DFT results

Mg3SSeTe (100) surface in Imm2, no. 44, d_slab = 10.7 Å
functional: PBE+D3(BJ)
ionization potential: 5.44 eV

NbNO (100) surface in I41md, no. 109, d_slab = 7.8 Å
functional: HSE06@PBE
ionization potential: 7.17 eV

GeSi3 in R3m, (11-20) surface, 9.7 Å film, hydrogen-capped
functional: PW91
ionization potential: 4.68 eV

monoclinic indium monoselenide, ultrathin sheet, 3 monolayers
functional: HSE06@PBE
ionization potential: 5.84 eV

chalcopyrite AgGaS2 in I-42d, (110) surface, 4.1 Å film
functional: HSE06@PBE
ionization potential: 7.15 eV

ordered K2Se0.5Te0.5 (11-20) surface in R-3m, no. 166, d_slab = 8.3 Å
functional: PBEsol+D3(BJ)
ionization potential: 3.79 eV

zinc dibromide, ultrathin sheet
functional: WC
ionization potential: 7.01 eV

ilmenite-type lithium metaarsenate (11-20) surface, d_slab = 7.2 Å
functional: revPBE+D3(BJ)
ionization potential: 7.54 eV

magnesia (001) surface, d_slab = 10.5 Å
functional: DFT (PBE)
ionization potential: 5.02 eV
experimental value: MgO (Fm-3m): ionisation energy 6.7 eV (MIES)

Hg2Zn3S4Se in R3m, (11-20) surface, 7.9 Å film
functional: DFT (PBEsol)
ionization potential: 5.83 eV

hexagonal lithium antimonide (0001) surface in P63/mmc, no. 194, d_slab = 8.3 Å
functional: RPBE+D3
ionization potential: 2.95 eV
experimental value: Li3Sb (α, Na3As type, P63/mmc): ionisation energy 3.9 eV (photoemissive threshold)

ordered WS0.5Se1.5 in C2/m, no. 12, ultrathin sheet, thickness 1 layer
functional: HSE06@PBE
remark: doubtful
ionization potential: 5.26 eV

AlBAsSb (11-20) surface in R3m, no. 160, d_slab = 3.9 Å
functional: WC
ionization potential: 5.11 eV

ordered GaTe0.5Se0.5 in R3m, no. 160, ultrathin sheet, 3 monolayers
functional: PBE0@PBE
remark: doubtful
ionization potential: 5.05 eV

lithium hydroxide, ultrathin sheet
functional: HSE03
ionization potential: 6.20 eV

CoCr3S4Br4, ultrathin sheet
functional: DFT (PBE)
ionization potential: 5.78 eV

ordered InTe0.5Se0.5 in R3m, no. 160, ultrathin sheet, 3 monolayers
functional: PBE+D3(BJ)
remark: doubtful
ionization potential: 4.83 eV

LaOBiS2 in P4/nmm, no. 129, ultrathin sheet, 2 monolayers
functional: PBE+D3(BJ)
ionization potential: 5.16 eV

lanthanum yttrium oxide (11-20) surface in P3m1, no. 156, d_slab = 3.8 Å
functional: DFT (PBEsol)
ionization potential: 4.44 eV

vacancy-ordered double perovskite cesium hexachloroplumbate(IV), (110) surface, d_slab = 11.5 Å
functional: DFT (PBE)
ionization potential: 7.25 eV

ZrO2 in P42/nmc, (100) surface, 5.4 Å film
functional: optB88-vdW
ionization potential: 5.19 eV

CdLi4P2 (11-20) surface in R-3m, no. 166, d_slab = 10.9 Å
functional: BLYP
ionization potential: 3.67 eV

corundum-type indium sesquioxide (10-11) surface, d_slab = 9.2 Å
functional: PBE0@PBE
ionization potential: 8.39 eV
experimental value: In2O3 (Ia-3): ionisation energy 8.15 eV

disilicon dinitride oxide, film, in (010) orientation,, thickness ~8 Å, As replacing the outermost N atoms
functional: DFT (PBEsol)
ionization potential: 4.91 eV

lithium metasilicate (110) surface in Cmc21, no. 36, d_slab = 4.6 Å
functional: DFT (PBE)
ionization potential: 6.60 eV

ordered In0.4Ga0.2Al0.4Sb (11-20) surface in R3m, no. 160, d_slab = 4.5 Å
functional: DFT (PBE)
ionization potential: 4.95 eV

α-tin(II) selenide, ultrathin sheet, 3 monolayers
functional: HSE06@PBE
ionization potential: 4.73 eV
experimental value: SnSe (orthorhombic (GeS-type, Pnma)): ionisation energy 4.92 eV ((100) face, XPS secondary cut-off)

AsP, (11-20) film, about 9 Å thick
functional: DFT (PBEsol)
ionization potential: 4.96 eV

ordered Na0.5Li0.5AlSe2 (110) surface in C2221, no. 20, d_slab = 13.2 Å
functional: r²SCAN+rVV10
ionization potential: 5.74 eV

ZnSnO3 in C2/m, (001) surface, 12.0 Å film
functional: DFT (PBE)
ionization potential: 7.64 eV

CdMnSeTe in R3m, (11-20) surface, 8.7 Å film
functional: DFT (PBEsol)
remark: not the ground state
ionization potential: 4.71 eV

SiGe3H, ultrathin sheet, chlorine replacing the outermost hydrogen
functional: hybrid DFT (HSE06)
ionization potential: 6.23 eV